First-principles data

CuGaMg (space group I4mm) (keeping the MgPdGa lattice) was studied in SCAN+rVV10, where its calculated band gap equals 0.00 eV.
BaCu2P4 (space group Fddd) (on the lattice of BaAu2P4) was studied in HSEsol, where its calculated band gap equals 0.64 eV.
As measured, TlInTe2 (I4/mcm) at ambient pressure has a band gap of 0.86 eV (indirect). tetragonal TlInTe2 (space group I4/mcm) (at 3 GPa) was studied in PBEsol, where its calculated band gap equals 0.00 eV.
Within r2SCAN, Cu2MgRh (space group I4/mmm) is found to have a calculated band gap of 0.00 eV.
Within HSEsol, LaPt2ScZn (space group I-4m2) (-1.5% equibiaxial strain in (001)) is found to have a calculated band gap of 0.00 eV.
C4Si3Ti (space group P-4m2) was studied in HSE06, where its calculated band gap equals 1.88 eV.
Within DD-RSH-CAM, Sc2SbAsSe6 (space group Pm) is found to have a calculated band gap of 1.15 eV.
Within HSE06+D3(BJ), S4SnTi (space group P-3m1) (+1.5% equibiaxial strain in (0001)) is found to have a calculated band gap of 1.22 eV.
GeS4Se4Si3 (space group Imm2) was studied in M05, where its calculated band gap equals 3.36 eV.
Within DD-RSH-CAM, LaNaOSe (space group P4/nmm) is found to have a calculated band gap of 4.33 eV.
CaRuSn (space group P4/nmm) was studied in HSE12s, where its calculated band gap equals 0.00 eV.
Ge2LaPdZn (space group I-4m2) ((110) plane strained biaxially by +2%, remaining dimensions unchanged) was studied in HSE06, where its calculated band gap equals 0.00 eV.
BSe (space group P-3m1) (keeping the BS lattice) was studied in GW (G0W0@HSE06), where its calculated band gap equals 3.04 eV.
Within LDA, BeSeTe4Zn4 (space group Imm2) is found to have a calculated band gap of 1.18 eV.
H4KPt2Rb3 (space group P-4m2) (-1.6% [100] uniaxial strain) was studied in r2SCAN+D3(BJ), where its calculated band gap equals 2.13 eV.
Within OFR2, MgO6SnY2 (space group R-3) is found to have a calculated band gap of 4.21 eV.
Within LDA, Ag2InSb2Sn (space group R3m) is found to have a calculated band gap of 0.00 eV.
When unstrained GeO2 (rutile, P42/mnm) is measured, the band gap is 4.68 eV (10 K, optical absorption). rutile GeO2 (-2% [001] uniaxial strain) was studied in HSE06, where its calculated band gap equals 3.93 eV.
As2CdK4 (space group R-3m) (external pressure of 4 GPa) was studied in HSE06@PBE, where its calculated band gap equals 1.56 eV.
When unstrained LiAl (NaTl type, Fd-3m) is measured, the band gap is 0 eV (metallic, no gap). Within HSE06, beta-LiAl (space group Fd-3m) (+2.25% biaxial strain in the (110) plane, other dimensions held) is found to have a calculated band gap of 0.00 eV.
Within HSE06, TaW (space group Cmmm) is found to have a calculated band gap of 0.00 eV.
As measured, O3SnTi (R-3) has a band gap of 1.82 eV (powder, diffuse reflectance). tetragonal O3SnTi was studied in HSE06, where its calculated band gap equals 2.23 eV.
Within HSE06, Ag2AuF6Na3 (space group C2/m) (-1.6% equibiaxial strain in (001)) is found to have a calculated band gap of 3.36 eV.
ZrIrCoAl (space group F-43m) was studied in LDA, where its calculated band gap equals 0.00 eV.
Within LDA, AlAs3Sb2 (space group P-3m1) is found to have a calculated band gap of 0.00 eV.
MoTe6V2 (space group C2/m) (under uniaxial strain of -2.25% in the [010] direction, other dimensions fixed) was studied in HISS, where its calculated band gap equals 0.00 eV.
Within EV93, K2MnCl4Br2 (space group I4/mmm) (+1.2% biaxial strain in the (001) plane) is found to have a calculated band gap of 0.93 eV.
Within evGW0@r2SCAN, BaAg2GeSSe3 (space group P1) (+1% uniaxial strain along [100]) is found to have a calculated band gap of 1.38 eV.
TiTa2NbC4 (space group Pmm2) was studied in optPBE-vdW, where its calculated band gap equals 0.00 eV.
Within vdW-DF-cx, Al2Bi3Ga3Sb2 (space group C2) (+0.8% equibiaxial strain in (001)) is found to have a calculated band gap of 0.00 eV.
CaMg2P2 (space group P-3m1) was studied in LDA, where its calculated band gap equals 1.30 eV.
Ca3PdAl3Ge2 (space group P-62m) was studied in LDA, where its calculated band gap equals 0.00 eV.